DFT results

compound & symmetry & system & theory & remark & result & lab value \\
\hline
strontium yttrium scandium oxide SrYScO$_4$ & No. 62 & - & r2SCAN+rVV10 & - & ρ 5.09 g/cm3; formation energy with respect to competing phases 9 meV atom⁻¹; cohesive energy 6.82 eV/atom & - \\
tungsten beryllium boride W$_2$BeB & No. 38 & - & r2SCAN & - & bulk modulus B$_0$ 313 GPa & - \\
strontium magnesium hydride Sr$_2$Mg$_3$H$_{10}$ & No. 12 & - & r2SCAN & - & clamped-ion permittivity ε$_∞$ computed with the r2SCAN functional 3.97 & - \\
Sn3Te & P4/mmm & - & the Boltzmann equation for a metal (on r2SCAN's electron-phonon coupling, with PBEsol's spin-orbit correction) & - & electron MFP at room temperature (r²SCAN, incl. SOC correction if any) 7.2 nm; phonon-limited electrical resistivity at room temperature 23.43 μΩ cm; r2SCAN square-wire resistivity ρ (w = 8 nm, T = 300 K, any SOC correction included) 25.8 μΩ cm; Drude relaxation time at room temperature (r2SCAN, with any spin-orbit correction) 5.2 fs; maximum-to-minimum directional resistivity ratio from r2SCAN with any spin-orbit coupling correction 1.24; minimum over directions of the phonon-limited resistivity ρ at room temperature (r2SCAN, with SOC correction if any) 20.45 μΩ cm & - \\
Ga$_3$AgAs$_2$Se$_2$ & No. 115 & - & r2SCAN & - & cell volume per atom 23.9 Å³/atom & - \\
vanadium boride V$_3$B$_4$ & No. 71 & - & r2SCAN & - & r2SCAN λ⟨ω²⟩ with spin-orbit correction where applied 724 meV²; logarithmic average phonon frequency ω$_{log}$ in r2SCAN, including any spin-orbit correction 43.1 meV & - \\
PtCuGa$_4$ intermetallic & No. 123 & - & G0W0@r2SCAN & - & τ$_e$ at 2 eV (G₀W₀) 13.9 fs; G0W0 electron inelastic mean free path at 2 eV 14.2 nm; G0W0 electron inelastic mean free path at 5 eV 3.3 nm; hot-hole lifetime at 2 eV (G0W0) 9.6 fs; hole λ$_{inel}$ (2 eV, G₀W₀) 8.3 nm & - \\
tetragonal TmCu₂Ge₂ & I4/mmm, #139 & - & r2SCAN+rVV10 & - & bulk modulus B$_0$ 119 GPa & - \\
10H-ZnS & - & - & Boltzmann equation in r2SCAN & - & κ$_L$,max/κ$_L$,min at room temperature (r2SCAN, BTE) 1.34; lattice contribution to the thermal conductivity along the least conducting axis at room temperature, calculated by solving the BTE with the r²SCAN functional 22.71 W/m-K; r2SCAN average phonon linewidth-to-frequency ratio at room temperature 1.8 %; mean κ$_{lat}$ at room temperature obtained by solving the phonon Boltzmann equation with r2SCAN force constants 27.89 W/m-K & ZnS (F-43m): thermal conductivity 27 W/(m K) (m-ZnS grade) \\
copper magnesium indium telluride CuMgInTe$_3$ & No. 20 & - & HSE06 & - & calculated direct gap E$_g$^dir 1.52 eV; calculated fundamental gap including spin–orbit effects 1.29 eV; ρ 5.13 g/cm3; formation energy with respect to competing phases 12 meV atom⁻¹ & - \\
β-SnSe & No. 63 & - & r2SCAN+rVV10 & - & ρ 6.21 g/cm3; formation energy with respect to competing phases 20 meV atom⁻¹; cohesive energy 3.54 eV/atom & SnSe (Pnma): density 6.18 g/cm³ (theoretical (fully dense) density), cohesive energy 3.21 eV per atom (heats of formation) \\
scandium vanadium silicide Sc$_2$V$_3$Si$_4$ & No. 14 & (30$\bar{2}$) facet & r2SCAN & - & electron work function 4.00 eV & - \\
ordered MgGe$_{0.5}$Si$_{0.5}$N$_2$ & No. 31 & - & r2SCAN+rVV10 with independent particles and HSE06's gap, at long wavelengths & - & zero-frequency birefringence at the independent-particle level 0.042; long-wavelength refractive index (IPA) 2.04 & - \\
scandium technetium silicide Sc$_2$TcSi$_2$ & No. 12 & - & r2SCAN & - & cell volume per atom 17.5 Å³/atom & - \\
Sc$_3$SiS$_2$ & No. 71 & - & r2SCAN & - & r2SCAN λ⟨ω²⟩ with spin-orbit correction where applied 208 meV²; logarithmic average phonon frequency ω$_{log}$ in r2SCAN, including any spin-orbit correction 26.8 meV & - \\
strontium calcium oxide Sr$_5$CaO$_6$ & No. 12 & - & r2SCAN & - & cell volume per atom 16.6 Å³/atom & - \\
ScAu2Al & Fm-3m & - & r2SCAN & - & ratio of the second-largest to the largest principal plasma energy 1; integrated solar absorptance A$_{sol}$ of an optically flat surface 36 %; visible light transmission (VLT) at 10 nm film thickness 37 %; −ε′/ε″ (633 nm) 0.79; optical reflectance for 633 nm light 66 %; reflectance difference between polarizations at 633 nm 0 points & - \\
Ho$_3$Tl$_4$ intermetallic & No. 148 & - & r2SCAN & - & bulk modulus B$_0$ 62 GPa & - \\
niobium iron germanide NbFe$_6$Ge$_6$ & No. 191 & - & r2SCAN & - & maximum local magnetic moment 2.50 μ_B; μ_0M_s 0.00 T; Fermi-level spin polarization magnitude 0.00 %; energy change from FM to the most stable non-FM ordering -30 meV per magnetic atom & ordered moment 2.05 μB (for Fe, 2 K, powder neutron diffraction) \\
sodium zinc oxide Na$_4$ZnO$_3$ & No. 9 & - & r2SCAN+U & - & absolute ratio of negative- to positive-Grüneisen mode contributions to thermal expansion at room temperature, calculated with r²SCAN+U 0.00 %; average linear thermal expansivity at room temperature from a full QHA calculation with r2SCAN+U 18.2 ppm/°C; Young's modulus × (r2SCAN+U average linear CTE at room temperature)² 16.1 J/(m³ K²) & - \\
titanium technetium antimonide TiTc$_2$Sb & No. 225 & - & r2SCAN & - & net magnetization 0.00 μB per atom & - \\
titanium vanadium carbide Ti$_5$VC$_3$ & No. 12 & (11$\bar{1}$) facet & r2SCAN & - & E$_{surf}$ 2.85 J/m2 & - \\
dysprosium tin oxide Dy$_2$Sn$_2$O$_7$ & No. 227 & - & HSE06 & 4f levels left out & calculated direct gap E$_g$^dir 4.54 eV & - \\
ordered Mg$_{0.5}$Hg$_{0.25}$Zn$_{0.25}$Se & No. 121 & - & r2SCAN & - & κ$_L$ along the highest-κ direction at room temperature (r2SCAN, BTE) 2.64 W/m-K & - \\